Simulation summary

Task: estimate the DFT-r2SCAN result for tetragonal AlB2Fe2 (space group I41/amd, #141).
Answer: largest atom-resolved magnetic moment 1.57 μB, Js 0.77 T, absolute DOS spin polarization at EF 100 % and energy gain of the FM state over the most stable alternative spin configuration 69 meV per magnetic atom
Measurements on AlB2Fe2 (Cmmm) find an ordered moment of 1.22 μB (for Fe, 5 K, SQUID saturation magnetization per Fe atom). Measurements on FeAl0.5B (alloy, Cmmm) find a saturation moment per atom of 0.476 μB (2 K, SQUID saturation magnetization).

Task: estimate the r2SCAN+rVV10 result for MnSb2Se5 (space group P3) (remark: the magnetic order is undecided).
Answer: largest atom-resolved magnetic moment 3.22 μB, Js 0.16 T, absolute DOS spin polarization at EF 86 % and energy gain of the FM state over the most stable alternative spin configuration 0.0 meV per magnetic atom